DFT results

According to SG4, HgScAu (P6_3/mmc) has a density of states within about 0.4 eV of the Fermi level of 0.530 states/eV per atom and an energy relative to the P-62m structure of -29.84 meV/atom.
At the HSE06+D3 level, In7GaTe3Se5 (P3m1) (+3% biaxial strain in the (0001) plane, other dimensions held) shows a mean distance to the nearest neighbour of 2.722 Å, a shortest distance from Ga to its first shell of neighbours of 2.619 Å and a longest distance from Ga to its first shell of neighbours of 2.645 Å.
At the EV93 level, LaAlF6 (Fm-3m) shows a calculated band gap of 6.31 eV.
At the BLYP level, Ni4CuAl3 (P4/mmm) shows a density of states within about 0.2 eV of the Fermi level of 0.496 states/eV per atom.
According to DFT (PBEsol), HfV2Ta6C6 (Immm) ((010) plane strained biaxially by -1.2%) has a volume of 12.2 Å³ per atom.
At the r2SCAN meta-GGA level, CrSeO6 (P4/mmm) shows a density of 4.102 g/cm³, a mean distance to the nearest neighbour of 1.782 Å, a lattice constant a of 3.581 Å, a lattice constant c of 7.163 Å and a mean distance from the Se site to its 6 nearest neighbours of 1.783 Å.
At the DFT-LDA level, TlAgMnSnI6 (R3) shows a volume of 33.0 Å³ per atom.
At the N12 level, CsCl-type lanthanum monophosphide shows a density of states within about 0.2 eV of the Fermi level of 0.422 states/eV per atom.
At the LDA (VWN) level, ZrSnSe4 (P2/m) shows a density of states within about 0.2 eV of the Fermi level of 0.289 states/eV per atom.
At the DFT (PBEsol) level, ZnSiO3 (R32) (-1.5% biaxial strain in the (0001) plane) shows an energy relative to the unstrained cell of 7.007 meV/atom and a mean in-plane stress, positive in tension of -8.143 GPa.
Experimentally, ZnPtF6 (R-3) has a volume of 12.37 Å³/atom (diffraction). At the vdW-DF-C09 level, ZnPtF6 (R-3) shows a volume of 11.8 Å³ per atom.
According to PET-OMat-S (machine-learned potential), Sr3Tl (P4/mmm) (at the lattice parameters of Sr3Al) has a shear modulus (Hill average) of 11.19 GPa, a Young's modulus (Hill average) of 27.64 GPa, an elastic constant C11 of 34.67 GPa, an elastic constant C12 of 6.68 GPa, an elastic constant C13 of 11.52 GPa and an elastic constant C33 of 27.48 GPa.
According to HSE06 hybrid DFT, SrZrSb2 (R-3m) (at the lattice parameters of SrTiSb2) has a density of states within about 0.2 eV of the Fermi level of 0.160 states/eV per atom and a mean Fermi velocity of 7.188 10⁵ m/s.
According to r2SCAN meta-GGA, Mn4Si7 (P-4c2) (+0.8% uniaxial strain along [001]) (remark: doubtful) has a mean electronic relative permittivity of 25.41 and a long-wavelength refractive index (mean over directions) of 5.041.
According to HSE06 hybrid DFT, HgPb2SnTe4 (P2/m) (remark: doubtful: it includes the strain energy of another functional's geometry) has a formation energy of -0.29 eV per atom.
At the r2SCAN+D4+SOC level, Ba2Ag6In (P-3m1) shows a density of states within about 0.2 eV of the Fermi level of 0.434 states/eV per atom.
According to DFT (PBEsol), Cs2WO3 (P-62c) (remark: without LO-TO splitting) has a highest zone-center phonon frequency of 919 cm⁻¹.
At the GW (G0W0 from HSE06) level, GaPbIO6 (P312) shows a calculated band gap of 4.50 eV.
According to r2SCAN meta-GGA, W3Mo2Ru3 (Pm) has a lattice constant a of 5.480 Å, a lattice constant b of 4.419 Å, a lattice constant c of 5.489 Å, a density of 14.36 g/cm³, a mean distance to the nearest neighbour of 2.646 Å and a β of the conventional cell of 114.4 °.
According to r2SCAN meta-GGA, BaSiO3 (P212121) has a volume of 16.1 Å³ per atom.
According to r2SCAN meta-GGA, KNa2PO4 (I-42m) has a formation energy of -2.43 eV per atom.
Measurements on ZnS (F-43m) find a formation enthalpy of -206.1 kJ/mol, or -1.068 eV/atom. According to BEEF-vdW, ZnS (zinc(II) sulfide) (P4_2/mnm) has a formation energy of -0.83 eV per atom.
At the HSE06 hybrid DFT level, AgAlZrSe4 (I-4) shows a mean electron effective mass of 0.76 electron masses.
At the DFT (PBEsol) level, AgNa2Cl3 (P-3m1) shows a hole mass (harmonic mean over directions) of 1.669 m_e, a shear modulus (Hill average) of 12.14 GPa, a Young's modulus (Hill average) of 32.49 GPa, an elastic constant C11 of 50.66 GPa and an elastic constant C12 of 25.52 GPa.